Q: What does DFT-PBEsol give for Cu2MgSiSe2Te2 (space group Fmm2)?
A: The lowest optical phonon at the zone centre (negative if imaginary) is 43.35 cm⁻¹.

Task: estimate the DFT-PBEsol result for tetragonal ordered Mg0.5Zn0.5O (space group P4/mmm) (uniaxial [110] strain of -1.5%).
Answer: volume 9.5 Å³/atom

Task: estimate the GFN1-xTB (tight binding) result for TiSi3C4 (space group P-4m2) (remark: doubtful).
Answer: mean electron mass 4.82 m_e

Q: What does DFT-PBEsol give for rhombohedral Lu2O2HF (space group R3m)?
A: The volume is 12.0 Å³/atom.

Task: estimate the BEEF-vdW result for rhombohedral Ni3In2Sn (space group R32).
Answer: volume 18.2 Å³/atom

Task: estimate the DD-r2SCANH result for trigonal NaCu3Se2 (space group P-3m1).
Answer: computed smallest direct gap 2.167 eV

Task: estimate the PBEsol+SOC result for orthorhombic Ti2Al5Ag (space group Amm2).
Answer: density of states within about 0.4 eV of the Fermi level 0.562 states/eV per atom, largest spin moment on one atom 0.191 μB and largest orbital moment on one atom, in size 0.001 μB

Task: estimate the DFT (LDA) result for monoclinic ordered Au2Sn0.5Si0.5Bi2 (space group Pm) (biaxially strained by -0.75% in the (001) plane).
Answer: density of states within about 0.2 eV of the Fermi level 0.468 states/eV per atom

Task: estimate the DFT-PBEsol result for monoclinic AlGaTe3 (space group Cc) (biaxially strained by +1% in the (100) plane).
Answer: energy relative to the unstrained cell 1.157 meV/atom and mean in-plane stress, positive in tension 0.574 GPa

Task: estimate the DFT-r2SCAN result for HfIrCu (space group Cmcm) (+1.6% biaxial strain in the (010) plane, other dimensions held).
Answer: lowest optical phonon at the zone centre (negative if imaginary) 83.98 cm⁻¹

Q: What does DFT (LDA) give for tetragonal Rb2ZnGeSe4 (space group I-42m) (biaxially strained by -2% in the (100) plane)?
A: The volume is 25.2 Å³/atom.

Task: estimate the DFT-HSE06 result for tetragonal magnesium selenate (space group I-4).
Answer: computed smallest direct gap 6.212 eV

Q: What does DFT-PBEsol give for orthorhombic K2Li4BiAs (space group Pmm2)?
A: The computed smallest direct gap is 0.318 eV.

Task: estimate the DFT-HSE06 result for monoclinic Mg2Se3O (space group P2_1) (cell parameters taken from Mg2S3O).
Answer: computed band gap 1.73 eV

Q: What does DFT-r2SCAN give for Cr2In (space group I4/mmm)?
A: The density is 8.434 g/cm³, the mean distance to the nearest neighbour is 2.528 Å, the lattice constant a is 3.020 Å, the lattice constant c is 9.445 Å and the mean distance from the In site to its 14 nearest neighbours is 2.883 Å.

Task: estimate the DFT-PBEsol result for hexagonal Ni2InSb (space group P-6m2).
Answer: density of states within about 0.2 eV of the Fermi level 0.542 states/eV per atom, mean Fermi velocity 6.302 10⁵ m/s, shear modulus (Hill average) 48.55 GPa, Young's modulus (Hill average) 129.0 GPa, elastic constant C11 169.7 GPa and elastic constant C12 113.0 GPa

Task: estimate the DFT-r2SCAN result for ZnSiAs2 (space group R3m) (at 6 GPa).
Answer: change in volume -6.987 %

Task: estimate the WC result for Ti2C (space group Fd-3m) (remark: doubtful: it includes the strain energy of another functional's geometry).
Answer: energy of formation -0.73 eV/atom

Task: estimate the DFT-PBEsol result for BiTlF6 (space group R-3).
Answer: energy of formation -2.08 eV/atom

Task: estimate the DFT-r2SCAN result for Mg2C3 (space group Pnnm) (-1.2% biaxial strain in the (001) plane).
Answer: longest distance from C to its first shell of neighbours 1.321 Å and strain normal to the (001) plane 1.036 %

Q: What does PET-OMat-S (machine-learned potential) give for SrHSI (space group P63mc)?
A: The volume is 30.8 Å³/atom.

Task: estimate the MACE-MPA-0 (machine-learned potential) result for tetragonal Ta3Pt4 (space group I4/mmm) (remark: without LO-TO splitting).
Answer: top optical phonon 156 cm-1

Task: estimate the DFT-r2SCAN result for cubic CuAlC4N4 (space group P-43m).
Answer: computed smallest direct gap 3.306 eV

Q: What does HSEsol give for hexagonal BaLa (space group P-6m2)?
A: The computed band gap is 0.00 eV.

Task: estimate the rVV10 result for PtCl3I (space group C2/m) (-1.2% biaxial strain in the (001) plane).
Answer: lowest optical phonon at the zone centre (negative if imaginary) 58.94 cm⁻¹

Q: What does r2SCANh give for Ga5In3P8 (space group P3m1)?
A: The computed smallest direct gap is 1.581 eV.

Task: estimate the DFT-r2SCAN result for Rb2HfBr4I2 (space group C2/m).
Answer: shortest distance from I to its first shell of neighbours 2.872 Å and longest distance from I to its first shell of neighbours 2.872 Å

Q: What does r2SCAN+D3(BJ) give for monoclinic Mg2CaI6 (space group C2/m) (remark: without LO-TO splitting)?
A: The top optical phonon is 245 cm-1.

Q: What does DFT-r2SCAN give for trigonal VWSi2C4 (space group P3m1)?
A: The energy of formation is -0.01 eV/atom.

Q: What does PET-OMat-S (machine-learned potential) give for hexagonal lead(II) telluride (space group P6_3/mmc)?
A: The volume is 43.8 Å³/atom.
When PbTe (Fm-3m) is measured, the volume is 33.61 Å³/atom (298 K, diffraction).

Task: estimate the PET-OMAD-S (machine-learned potential) result for TaNbN2 (space group P-62m).
Answer: lowest optical phonon at the zone centre (negative if imaginary) 155.8 cm⁻¹

Q: What does PBEsol+DMFT give for A15 Mo3Pt (space group Pm-3n)?
A: The computed band gap is 0.00 eV.
Experiment gives it a band gap of 0 eV (A15, a metal, no gap).